TaMnSb (I4/mmm) by DFT (r2SCAN) → computed energy band gap 0.00 eV
RbAgZrSeS2 (Cmcm), neutral silver vacancy defect (Vac_{Ag}), Ag-rich chemical potentials by r²SCAN+rVV10 → formation enthalpy 0.21 eV
AcNiGe (I4_1md) by DFT (r2SCAN) → atomic volume 22.8 Å³ per atom
GaSn3I5Cl4 (P-3) by DFT (r2SCAN) → computed energy band gap 2.36 eV
VF4 (Pmna) by r²SCAN+U+rVV10 → exfoliation energy 14.3 meV Å⁻²
ScPtP (P-62m) by DFT (r2SCAN) → atomic volume 15.9 Å³ per atom
BaIrGe3 (Cmcm) by DFT (r2SCAN) → magnetic moment per atom 0.00 Bohr magnetons per atom
La7Sc8ThO24 (P1) by DFT (r2SCAN) → B0 153 GPa
Sc4Zr5C6N2HF (R3m) by DFT (r2SCAN) → atomic volume 12.3 Å³ per atom
ordered In0.375Ga0.125Al0.5As (P-4) by hybrid DFT (HSE06) → computed band gap with SOC 1.56 eV
monoclinic CaC2-III by DFT (r2SCAN) → atomic volume 16.1 Å³ per atom; vs measured: CaC2 (P-1): volume 16.32 Å³/atom (diffraction)
Sr9B8O7N12 (Pm) by r²SCAN+rVV10 → magnetic moment per atom 0.00 Bohr magnetons per atom
FeTi3O7 (P-1) by DFT (r2SCAN) → computed energy band gap 0.53 eV
Li2MnW3O12 (P2/c) by r²SCAN+U → modulus of rigidity 65 GPa, elastic modulus (E) 165 GPa
CuScTi2S6 (Cm) by DFT (r2SCAN) → magnetic moment per atom 0.00 Bohr magnetons per atom
ordered Sn0.1Si0.9 (P-1) by hybrid DFT (HSE06) → computed energy band gap 1.07 eV
Hf5O9S (P21/c) by DFT (r2SCAN) → area-weighted mean surface energy from the Wulff construction 0.92 J/m2, largest {hkl} Wulff area fraction 52 %, degree of flatness of the equilibrium particle shape 2.42, Wulff shape elongation 1.13, equilibrium crystal shape (ECS) sphericity Ψ 0.76, ΔEf (5 nm particle) -3.462 eV/atom
TlInP2 (P-4m2) by r²SCAN+rVV10 → atomic volume 26.3 Å³ per atom
Mg4Ru3Pt9 (Pm-3m) by DFT (r2SCAN) → atomic volume 15.0 Å³ per atom
In2(CN2)3 (P321) by DFT (r2SCAN) → atomic volume 13.9 Å³ per atom
Ba3Ni6V2O8(AsO4)4 (P1), neutral nickel vacancy defect (Va_{Ni}) by r²SCAN+U → change in net spin moment caused by a single vacancy 0.00 μ_B
CuS (P-3m1) by DFT (r2SCAN) → magnetic moment per atom 0.00 Bohr magnetons per atom
La2O2(CO3) (C2/c), (31-2) surface by DFT (r2SCAN) → surface energy per unit area 0.74 J/m2
Pt2Zn (Pmma) by DFT (PBEsol) → magnetic moment per atom 0.00 Bohr magnetons per atom